First-principles data

HSE12+SOC predicts that LiAlPb2O6 (space group R3) has a calculated VBM–CBM gap of 2.45 eV.

PBEsol predicts that monoclinic Zn₄TaPN₆ (space group Cm) (on the lattice of Zn4AsPN6) has a calculated VBM–CBM gap of 2.33 eV.

DD-RSH-CAM predicts that Mo2SnPbO8 (space group P21) has a calculated VBM–CBM gap of 5.45 eV.

SG4 predicts that LaPt5Al2 (space group I4/mmm) has a calculated VBM–CBM gap of 0.00 eV.

HSE12s gives Si3Ge2Sn (space group I-4m2) (at 3 GPa) a calculated VBM–CBM gap of 0.61 eV.

HSE06 gives monoclinic InBiSb₂O₆ (space group Pc) a calculated VBM–CBM gap of 3.48 eV.

r2SCAN+rVV10 gives Sn5S2Se2Te (space group R3m) a calculated VBM–CBM gap of 0.29 eV.

r2SCAN+SOC gives tetragonal LaNi₂P₂ (space group I4/mmm) (+2% biaxial strain in the (001) plane) a calculated VBM–CBM gap of 0.00 eV. Experimentally, unstrained LaNi2P2 (I4/mmm) has a band gap of 0 eV (a metal, no gap).

N12-SX predicts that monoclinic RuPSe (space group P2₁/c) (at 6 GPa) has a calculated VBM–CBM gap of 0.93 eV.

r2SCAN gives tetragonal Sc₄IrAu (space group P4/mmm) a calculated VBM–CBM gap of 0.00 eV.

HISS gives Zn5Tl2S8 (space group I-4m2) a calculated VBM–CBM gap of 2.14 eV.

HSE06 predicts that trigonal Cu₂Ga₂S₅ (space group P3̄m1) (on the lattice of Mn2Ga2S5) has a calculated VBM–CBM gap of 0.00 eV.

PBEsol predicts that cubic AuCuZnAl (space group F4̄3m) has a calculated VBM–CBM gap of 0.00 eV.

HSE06 predicts that monoclinic BaSrC₂O₆ (space group Pm) has a calculated VBM–CBM gap of 6.38 eV.

AM05 predicts that monoclinic BaBeGeO₄ (space group Cm) has a calculated VBM–CBM gap of 4.18 eV.

r2SCAN+rVV10 gives triclinic Y₄Sc₂WO₁₂ (space group P1) a calculated VBM–CBM gap of 3.66 eV.